Calculated properties

formula	symmetry	system	method	remark	result	measured
Mo12IrPt3	Fm-3	-	rMS-RPBEl	-	N(E) within ~0.4 eV of E_F 1.025 states/eV per atom	-
C3H9ClSi	P21/m	under 0.5 GPa pressure	r2SCAN+rVV10	doubtful	orientationally averaged effective hole mass (harmonic average) 1.797 m₀	-
Si2H2Cl4	P21/c	-	rVV10	-	calculated electronic band gap 4.40 eV	-
TiS	P-6m2	-	LDA	-	N(E) within ~0.2 eV of E_F 0.194 states/eV per atom; mean Fermi velocity ⟨v_F⟩ 2.243 10⁵ m/s	-
La2Ir3RhGe4	P-4m2	-	r²SCAN	doubtful: the k-mesh, or the interpolation on it, may be too coarse	N(E) within ~0.2 eV of E_F 0.533 states/eV per atom	-
Ba4IrO6	R-3c	-	PBEsol	-	atomic volume 16.9 Å3/atom	-
PdPtSi2	Pmc21	-	HISS	-	bulk modulus B 189 GPa	-
Ba6TiO8	Fm-3m	-	r²SCAN	doubtful	orientationally averaged effective hole mass (harmonic average) 1.071 m₀	-
Pt10NiPd	P2/m	-	mBEEF	-	net magnetic moment μ 0.13 μB per atom	-
SnHgS2	R-3m	at 1.5 GPa	PBEsol	-	N(E) within ~0.2 eV of E_F 0.337 states/eV per atom; mean Fermi velocity ⟨v_F⟩ 5.956 10⁵ m/s	-
Hf2Ni2Zn3	C2/m	-	MACE-MPA-0 (machine-learned potential)	-	atomic volume 15.2 Å3/atom	-
CaSc2Te4	I422	-	r2SCAN+rVV10	-	calculated electronic band gap 1.01 eV	-
HfFeIr2	P4/mmm	-	r²SCAN	doubtful: it relaxed to a cell whose proportions differ from the given one's by over 8%	polycrystalline P-wave velocity 4.615 km/s; polycrystalline transverse sound velocity 2.318 km/s; Debye temperature from elastic wave velocities 312.0 K	-
CrFeNi6	P4/mmm	-	MEAM (force field)	-	G_Hill 79.82 GPa; Hill Young's modulus E_H 209.4 GPa; elastic modulus C11 254.6 GPa; elastic modulus C12 148.5 GPa; elastic modulus C13 153.4 GPa; elastic modulus C33 245.8 GPa	-
CuSnBi	P-43m	-	LDA	-	calculated electronic band gap 0.00 eV	-
In2VCl5Br	I4mm	-	PBEsol	-	atomic volume 24.9 Å3/atom	-
C10H4F2O2S	Pnma	under 6 GPa pressure	TASK	-	orientationally averaged effective hole mass (harmonic average) 3.014 m₀	-
Ti2TaMoC3	P-1	P-1 atomic arrangement with 80% mixed pairs	BEEF-vdW	-	N(E) within ~0.4 eV of E_F 0.444 states/eV per atom	-
CsRbK2Sr4Bi4	I4mm	-	MN15-L	-	electron effective mass 0.19 m₀	-
NbAsO5	P4/nmm	-	PBEsol	doubtful	orientationally averaged effective hole mass (harmonic average) 2.457 m₀	-
Mo8Cr	I4/mmm	-	MACE-MPA-0 (machine-learned potential)	-	lowest zone-center optical phonon frequency (negative if imaginary) 132.6 1/cm	-
theta-Al2O3	-	uniaxially strained by +3.6% along [100], zero transverse strain	PBEsol	-	orientationally averaged effective hole mass (harmonic average) 4.181 m₀; σ (uniaxial, tension positive) 9.209 GPa	-
CoPd	Pmma	+1.5% biaxial strain in the (001) plane	PBEsol+SOC	-	net magnetic moment μ 1.12 μB per atom	unstrained CoPd (alloy, Fm-3m): saturation moment per atom 1.165 μB (magnetic induction)
CrSnS2	R-3m	parallel spins	HSE06	-	calculated electronic band gap 0.00 eV	-